DFT results

Ag$_2$HgSiTeS$_3$ [Cm, monoclinic] | r2SCAN+rVV10 | mean atomic volume 24 A^3/atom
B-Nb$_2$O$_5$ [C2/c, monoclinic], NSP calculation | r²SCAN | mean atomic volume 12 A^3/atom; vs measured: Nb2O5 (C2/c): volume 11.91 Å³/atom (diffraction)
LaRh$_2$Ge$_2$ [I4/mmm, tetragonal] | r²SCAN | mean atomic volume 19 A^3/atom
HfNi$_5$ [F$\bar{4}$3m, cubic] | r²SCAN | mean atomic volume 12 A^3/atom
Al$_2$GeSe [I$\bar{4}$2d, tetragonal] | r²SCAN | mean atomic volume 24 A^3/atom
Sc$_9$N$_5$ [Cm, monoclinic], NSP calculation | r²SCAN | mean atomic volume 15 A^3/atom
ordered Mg$_{0.25}$Cd$_{0.75}$Se [P$\bar{4}$3m, cubic] | HSE06+D3 | mean atomic volume 27 A^3/atom
YTi$_2$Ga$_4$ [I4/mmm, tetragonal] | r²SCAN | mean atomic volume 18 A^3/atom; vs measured: volume 17.65 Å³/atom (diffraction)
InAsO$_4$ [Cmcm, orthorhombic] | HSE06 | mean atomic volume 13 A^3/atom
Zn$_{12}$Ge$_5$O$_{21}$(SO$_3$) [P1, triclinic] | r2SCANh | mean atomic volume 13 A^3/atom
Rb$_2$Hf$_3$Te$_6$ [C2/m, monoclinic] | r2SCAN+rVV10 | mean atomic volume 34 A^3/atom
La$_6$WO$_{12}$ [R$\bar{3}$, rhombohedral] | r2SCAN+rVV10 | mean atomic volume 16 A^3/atom